Simulation summary

Crystal; Symmetry; measured; Functional; Calculated VBM–CBM gap [eV]
CdGaF5; C2/c; -; DD-r2SCANH with spin-orbit coupling; 9.71
Cs5GeSb2As; Pnma; -; HSE06; 1.12
alpha-NaAlO2; R-3m; -; GW (G0W0@r2SCAN); 8.52
ordered MgSe0.5S0.5; P-4m2; -; r2SCAN+rVV10; 3.44
CuBe4CoO6; R-3m; -; r2SCAN+U; 2.90
RuSi; F-43m; RuSi (P213): band gap 0.26 eV (electrical transport); HSE06+D3; 0.63
ScAlO3; P63mc; -; HSE06; 5.83
BiInS3; Pnma; BiInS3 (Pnma): band gap 1.3 eV (film, 500 nm, optical absorption); HSE06; 2.17
GaS; P2/m; GaS (P63/mmc): band gap 2.53 eV; HSE06; 2.54
La5Y2Ga7O21; R3; -; G0W0 with spin-orbit coupling; 6.00
CsBi(CO3)2; P21; -; r2SCAN+rVV10; 4.44
MgBe3O4; P-43m; -; DD-RSH-CAM; 9.71
HfTi2N; Cmmm; -; r²SCAN; 0.00
MgNiP; F-43m; -; r²SCAN; 0.00
RbAlSi7P2; P21/m; -; HSE06; 0.98
Sb8Se9S3; P-1; -; HSE06; 1.48
PaCoGe; Pnma; -; HSE06; 0.49
BaCuBSe3; P21; -; HSEsol; 2.82
Cs2Cd2Te3; P41212; -; r2SCAN+rVV10; 1.15
chalcopyrite BeSiAs2; I-42d; -; r2SCANh; 1.76
Al4SnGeSb4; R3m; -; HSE06; 0.96
Ga2GeTe; I-42d; -; HSE06+D3; 1.27
AgAlSi2As4; I-4; -; HSE06; 1.45
Sc4Rh7As6; Im-3m; -; r²SCAN; 0.00
GaSe; P-3m1; GaSe (P-6m2): band gap 2.0 eV (300 K); HSE06; 1.50
Li5B3C11F2; P3; -; GW (G0W0@r2SCAN); 0.98
PbS2; P2; -; HSE06; 1.32
Zr3TiNbBeB9; P3m1; -; r²SCAN; 0.00
BeTe; P63mc; BeTe (F-43m): band gap 2.8 eV; G0W0 with spin-orbit coupling; 3.13
Na2MgBi2; P4/nmm; -; r2SCAN+rVV10; 0.00
Heusler Ru2FeSi; -; -; r²SCAN; 0.00
InNbO3; R-3; -; HSE06; 1.09